DFT results

Compound  Space group  Case  Functional  Remark  Result  experimental value
Mn3NiN antiperovskite  -  -  r2SCAN, by a search for non-collinear orders  -  net moment with spins free to turn 0.00 μB per formula unit  -
BeAl2SnN4(2 1 0)  Pc  -  r²SCAN  may be polar  surface energy 2.1 J/m2  -
Ga2AlN3  I-4m2  -  HSE06  -  calculated least direct gap 3.72 eV; calculated band gap with spin-orbit coupling 3.71 eV  Ga2AlN3 (alloy, P63mc): band gap = 4.09 eV (film, photoluminescence peak)
β-MoO3(0 0 1)  P21/c  -  r²SCAN  -  surface energy 0.3 J/m2  -
BaScGa  P-62m  (10-11) surface  GGA-PBEsol  -  work function 2.8 eV  -
LaScCCl2  P21/m  -  r²SCAN  -  volume 23 Å³/atom  -
Ti8Ta3C11  I4/mmm  -  r²SCAN  -  volume 10 Å³/atom  -
Ta  Pnma  -  r²SCAN  -  energy of formation 0.0 eV/atom  -